DFT results

a high-temperature BaGeO3(001) slab (19.3-Å-thick slab) was studied in PBE0@PBE, where its IP equals 6.86 eV.
The (110) surface of ScYN2 [P4/mmm] (9.4 Å film) was studied in GGA-PBE, where its IP equals 3.09 eV.
Within HSE06@PBE, a sheet of α-GeSe [Pnma] (1 layer) is found to have an IP of 4.78 eV. Experimentally, GeSe (orthorhombic (GeS-type, Pnma)) has an ionisation energy of 5.47 eV (photoemission).
Within RPBE, a Sc2AlN3(001) slab [I4/mmm, tetragonal] (6.5-Å-thick slab) is found to have an IP of 2.62 eV.
Within GGA-PBEsol, an orthorhombic LiGaS2(100) slab (6.5-Å-thick slab) is found to have an IP of 5.99 eV.
Within GGA-PBEsol, a film with its surfaces parallel to the (100) planes of NaHS (thickness t ≈ 11 Å (ordered-cell indices), K substitution at the outermost Na sites) is found to have an IP of 4.06 eV.
an ordered Ge0.5Si0.5O2(001) slab [P21, monoclinic] (14.1-Å-thick slab) was studied in PBE+D3(BJ), where its IP equals 8.03 eV.
Within HSE, a GaSb(110) slab (6.6-Å-thick slab) is found to have an IP of 4.94 eV. In the lab, it shows an ionisation energy of 4.91 eV ((110) face).
a B3AlP2As2(010) slab [Cm, monoclinic] (3.4-Å-thick slab) was studied in LDA, where its IP equals 5.60 eV.
Within PBE+D3, a (11-20) film of GaP (about 8 Å thick) is found to have an IP of 5.51 eV.
Within MS2, the (110) surface of zinc-blende GaAs [F-43m] (4.0 Å film) is found to have an IP of 5.38 eV. Experimentally, it has an ionisation energy of 5.49 eV ((110) face, photothreshold).
a beta-quartz-type BeF2(10-11) slab (13.3-Å-thick slab) was studied in PBE+D3(BJ), where its IP equals 8.87 eV.